DFT results

[r2SCAN+rVV10] K2SrTa2O7 [I4/mmm]: G = 61 GPa, tensile modulus = 157 GPa
[r2SCAN meta-GGA] tetragonal Nb2BaKO6 [P4/mmm]: G = 111 GPa, tensile modulus = 280 GPa
[HSE06 hybrid DFT] hexagonal V2BaF6 [P63/mcm]: calculated E_g^dir = 3.39 eV
[r2SCAN meta-GGA] RbSnIO6 [P6322]: density = 4.60 g/cc, E_compound − E_competing phases = 38 meV/atom, cohesive energy per atom = 3.63 eV per atom
[r2SCAN meta-GGA] rhombohedral MgCl2O8 [R-3]: formation energy from the elements = -0.5 eV per atom; vs measured: MgCl2O8 (P21/c): formation enthalpy = -135.97 kcal/mol (298 K)
[r2SCANh] trigonal AuLi4Cl5 [P-31m]: total magnetic moment per atom = 0.0 μB/atom
[DFT (PBE)] tetragonal OsMgSi [P4/nmm]: average volume per atom = 17 Å3/atom
[r2SCAN+U] orthorhombic FeMnMgO4 [Imma]: max. atomic moment = 3.99 Bohr magnetons, J_s = 0.00 T, magnetic energy difference ΔE = E_other − E_FM (lowest-energy other order) = -21 meV per magnetic atom
[r2SCAN meta-GGA] orthorhombic PdNi2P [Cmcm]: density = 8.94 g/cc, E_compound − E_competing phases = -25 meV/atom, cohesive energy per atom = 4.68 eV per atom, N(E_F) = 0.41 per eV per atom
[PET-MAD scaled to r2SCAN, in a cluster expansion on structures that the potential relaxed and DFT didn't] hexagonal BeNbB [P-6m2], pair: B Be: critical temperature for disordering from a machine-learned interatomic potential's cluster expansion, scaled to density functional theory = 1607 K, T for full site disorder (MLIP-based CE, DFT-scaled) = 1658 K, proportion of anti-site defects at 1000 K (MLIP-based CE, DFT-scaled) = 1.1 %, ordering energy from an MLIP-based cluster expansion, scaled to DFT = 69 meV/atom
[r2SCAN+U] anatase TiO2 [I41/amd]: average volume per atom = 11 Å3/atom; vs measured: volume = 11.36 Å³/atom (diffraction)
[HSE06 hybrid DFT] rhombohedral BiRbS2 [R-3m]: calculated E_g^dir = 2.45 eV
[r2SCAN meta-GGA] orthorhombic Hg5Pd6Mn4B4 [Immm]: density = 12.17 g/cc, E_compound − E_competing phases = 36 meV/atom, cohesive energy per atom = 3.70 eV per atom, N(E_F) = 0.31 per eV per atom
[r2SCAN meta-GGA] 2H delafossite AlAgO2: total magnetic moment per atom = 0.0 μB/atom
[DFT (PBE)] orthorhombic LuTlSI2 [Pnma]: formation energy from the elements = -1.3 eV per atom
[r2SCAN meta-GGA] orthorhombic Li2B4O7 [Pmn21]: ε_∞ (r2SCAN) = 2.67
[r2SCAN+rVV10] Ruddlesden-Popper CoSr2O4: average volume per atom = 13 Å3/atom
[r2SCAN meta-GGA] CsMg(N3)3 [R-3m]: average volume per atom = 18 Å3/atom
[DFT (PBE)] cubic Pd3MnN [Pm-3m]: average volume per atom = 14 Å3/atom
[r2SCAN+rVV10] trigonal AlOF [P-3], spin polarization neglected: G = 43 GPa, tensile modulus = 109 GPa
[r2SCAN+U] tetragonal FeMnO4 [I41md]: total magnetic moment per atom = 0.2 μB/atom
[r2SCAN meta-GGA] cubic BiSrRb [F-43m]: formation energy from the elements = -0.7 eV per atom
[r2SCAN+rVV10] CsCl-type TlI [Pm-3m] (remark: without LO-TO splitting): top zone-centre optical mode = 35 cm⁻¹; vs measured: zone-centre TO phonon = 52 cm⁻¹ (CsCl type)
[r2SCAN meta-GGA] LaMoN3 [R3c]: density = 7.00 g/cc, E_compound − E_competing phases = -7 meV/atom, cohesive energy per atom = 5.88 eV per atom
[DFT (PBE)] rhombohedral Mn3NaCs2F12 [R-3]: total magnetic moment per atom = 0.7 μB/atom
[r2SCAN meta-GGA] VCoGa8 [Fd-3m]: formation energy from the elements = -0.1 eV per atom
[DFT (PBE)] orthorhombic Lu3NaO4I2 [Cmcm]: density = 6.85 g/cc, E_compound − E_competing phases = 214 meV/atom, cohesive energy per atom = 5.46 eV per atom
[DFT (PBE)] Y2GeTe [I41/amd]: formation energy from the elements = -1.2 eV per atom
[r2SCAN+U] monoclinic RuNi3Na2O8 [C2/m]: density = 4.62 g/cc, N(E_F) = 0.27 per eV per atom
[r2SCAN meta-GGA] tetragonal PdIr2Hf [P4/mmm]: formation energy from the elements = -0.8 eV per atom
[DFT (PBE)] monoclinic WTa2Y2Si4 [P21/c], spin polarization neglected: average volume per atom = 18 Å3/atom
[r2SCAN meta-GGA] Na2NbF6 [P42/mnm]: total magnetic moment per atom = 0.1 μB/atom